Computed values

formula	space group	theory	volume [Å³ per atom]	measured
Pb4Zr3TiO12 (PZT 75/25)	Pm, #6	HSE06	14.1	-
SmVO3	Pnma, #62	r2SCAN+U+rVV10	11.5	SmVO3 (Pm-3m): volume = 11.77 Å³/atom (diffraction)
In5P3S3	Cm, #8	r2SCAN+rVV10	26.0	-
Tl4SiS4	Cc, #9	r2SCAN	28.4	-
RhB26N27	Cm, #8	r2SCAN+rVV10	8.8	-
Np2Ni3Si5	Ibam, #72	r2SCAN	15.2	-
tapiolite iron(II) tantalate	-	r2SCAN	11.5	volume = 11.58 Å³/atom (diffraction)
CaMg3O4	Cmmm, #65	r2SCAN	10.5	-
Mo2Ge2C	P63/mmc	r2SCAN	14.7	-
MgAl2B28	P1, #1	HSE06	7.8	-
GaBO3	P3121	HSE06	11.2	GaBO3 (R-3c): volume = 8.53 Å³/atom (100 K, diffraction)
SrZnAsF	P4/nmm, #129	HSE06	19.4	-